{"formula": "BaMgAsH", "sg": "P3m1", "case": "Ge substituting for As, 1 in 9", "xc": "HSE06 hybrid DFT", "remark": "doubtful", "calculated largest eigenvalue gap in the neighborhood of the Fermi level [eV]": 1.025}
{"formula": "MgCd3S2Se2", "sg": "No. 160", "xc": "DFT (PBEsol)", "calculated largest eigenvalue gap in the neighborhood of the Fermi level [eV]": 0.822, "calculated electronic gap between occupied and empty levels [eV]": 0.822}
{"formula": "NaInTiF6", "sg": "No. 149", "xc": "AK13", "remark": "doubtful", "calculated largest eigenvalue gap in the neighborhood of the Fermi level [eV]": 2.596}
{"formula": "phosphorus pentabromide", "sg": "No. 57", "case": "neutral phosphorus-site vacancy, 48 atoms/cell", "xc": "r2SCAN0", "remark": "doubtful", "calculated largest eigenvalue gap in the neighborhood of the Fermi level [eV]": 1.751}
{"formula": "Ga5P3As2", "sg": "No. 8", "case": "selenium on the arsenic site (site 2 of 2), 1/6 substitution", "xc": "HSE06 hybrid DFT", "calculated largest eigenvalue gap in the neighborhood of the Fermi level [eV]": 2.008, "calculated electronic gap between occupied and empty levels [eV]": 0.000, "measured": "undoped GaAs0.4P0.6 (alloy, F-43m): band gap 2.1 eV (300 K)"}
{"formula": "Mo4SSe3Te4", "sg": "No. 1", "case": "neutral selenium on the tellurium site (site 1 of 4), 24 atoms/cell", "xc": "rVV10", "remark": "doubtful: it relaxed to a cell whose proportions differ from the given one's by over 8%", "calculated largest eigenvalue gap in the neighborhood of the Fermi level [eV]": 0.441, "calculated electronic gap between occupied and empty levels [eV]": 0.441}
{"formula": "In7GaSe5S3", "sg": "P3m1", "xc": "HSE06+D3(BJ)", "calculated largest eigenvalue gap in the neighborhood of the Fermi level [eV]": 1.124, "calculated electronic gap between occupied and empty levels [eV]": 1.124}
{"formula": "W2SSe3", "sg": "Pmm2", "case": "Sb substituting for Se (site 1 of 3), 1 in 12", "xc": "HSE06+D3(BJ)", "calculated largest eigenvalue gap in the neighborhood of the Fermi level [eV]": 0.924, "calculated electronic gap between occupied and empty levels [eV]": 0.000}
{"formula": "Na2AuCoO4", "sg": "No. 38", "case": "neutral cobalt-site vacancy, 32 atoms/cell", "xc": "r2SCAN meta-GGA", "remark": "not the ground state", "calculated largest eigenvalue gap in the neighborhood of the Fermi level [eV]": 0.228, "calculated electronic gap between occupied and empty levels [eV]": 0.000}
{"formula": "Zr3TiS8", "case": "nanosheet", "xc": "HSE06 hybrid DFT", "calculated largest eigenvalue gap in the neighborhood of the Fermi level [eV]": 1.600, "calculated electronic gap between occupied and empty levels [eV]": 1.600}
{"formula": "MgCd3Te4", "sg": "No. 121", "case": "neutral cadmium-site vacancy (site 1 of 2), 40 atoms/cell", "xc": "TASK", "calculated largest eigenvalue gap in the neighborhood of the Fermi level [eV]": 2.500, "calculated electronic gap between occupied and empty levels [eV]": 0.000}
{"formula": "Ag2Cr3TaS8", "sg": "No. 166", "xc": "HSE06 hybrid DFT", "calculated largest eigenvalue gap in the neighborhood of the Fermi level [eV]": 0.560, "calculated electronic gap between occupied and empty levels [eV]": 0.560, "max. atomic spin moment m_s [μ_B]": 3.083}
{"formula": "Pb2PdCl6", "sg": "No. 14", "case": "bromine on the chlorine site (site 3 of 3), dopant: Br, 8.33%", "xc": "rev-vdW-DF2", "calculated largest eigenvalue gap in the neighborhood of the Fermi level [eV]": 1.387, "calculated electronic gap between occupied and empty levels [eV]": 1.387}
{"formula": "HfZrTiS6", "sg": "No. 156", "case": "nitrogen on the sulfur site (site 1 of 6), 1/24 substitution", "xc": "DD-r2SCANH", "remark": "doubtful", "calculated largest eigenvalue gap in the neighborhood of the Fermi level [eV]": 0.574, "total magnetic moment per cell [μ_B]": 0.500, "max. atomic spin moment m_s [μ_B]": 0.111}
{"formula": "Mg2CdZnO4", "sg": "No. 6", "case": "neutral magnesium on the cadmium site (site 2 of 2), 32 atoms/cell", "xc": "r2SCAN+D3(BJ)", "calculated largest eigenvalue gap in the neighborhood of the Fermi level [eV]": 1.791, "calculated electronic gap between occupied and empty levels [eV]": 1.791}
{"formula": "Cd2HgSTe2", "sg": "No. 119", "xc": "HISS", "calculated largest eigenvalue gap in the neighborhood of the Fermi level [eV]": 1.121, "calculated electronic gap between occupied and empty levels [eV]": 1.121}